Simulation summary

1. AuAlTe2 (I-42d): HSE06 hybrid DFT calculated min. direct gap 1.123 eV
2. Al3BN2P2 (P-4m2): GGA-PBEsol calculated min. direct gap 0.351 eV
3. hexagonal zinc(II) selenide, +2% strain applied along the [1-100] axis: r2SCAN meta-GGA calculated min. direct gap 1.843 eV; vs experiment: unstrained ZnSe (wurtzite, P63mc): band gap 2.83 eV
4. 1T-HfS2 (P-3m1): HSE06+D3(BJ) calculated min. direct gap 2.784 eV
5. anticotunnite lithia, (001)-plane biaxial strain: +2.4%, cell clamped out of plane: PBE0 calculated min. direct gap 7.816 eV
6. GaN (gallium(III) nitride) (P42/mnm), P = 12 GPa: revTPSS calculated min. direct gap 2.106 eV; vs experiment: GaN (2H, P63mc) at ambient pressure: band gap 3.39 eV (300 K)
7. ilmenite-type LN (R-3), +1.5% [1-100]/[11-20] shear strain: DFT-LDA calculated min. direct gap 3.978 eV; vs experiment: unstrained LiNbO3 (R3c): smallest direct gap 4.0 eV (single crystal, 298 K, direct transition)
8. wurtzite-derived Mg2SbN3 (Cmc21), -0.8% uniaxial strain along [001]: HSE06 hybrid DFT calculated min. direct gap 2.694 eV
9. Ba3P2O2Se6 (P-3m1): HSE03 calculated min. direct gap 1.758 eV
10. LaSeF (P-6m2): HSE06 hybrid DFT calculated min. direct gap 2.197 eV; vs experiment: LaSeF (P4/nmm): band gap 2.2 eV
11. KNaZnTe2 (I-4m2): HSE06 hybrid DFT calculated min. direct gap 1.876 eV
12. LaAuSO2 (P21), (001)-plane biaxial strain: -3.6%, cell clamped out of plane: GW (G₀W₀@PBE) calculated min. direct gap 2.848 eV
13. Sr2SSe (R-3m): HSE06 hybrid DFT calculated min. direct gap 3.690 eV
14. Ca2PbI6 (C2/m): HSE06 hybrid DFT calculated min. direct gap 3.838 eV
15. GaBiTe2 (R-3m): HSE06 hybrid DFT calculated min. direct gap 0.414 eV, median optical transition energy 1.487 eV
16. InAl3P4 (Pmm2), constrained to the InAl3As4 lattice: HSE06 hybrid DFT calculated min. direct gap 2.334 eV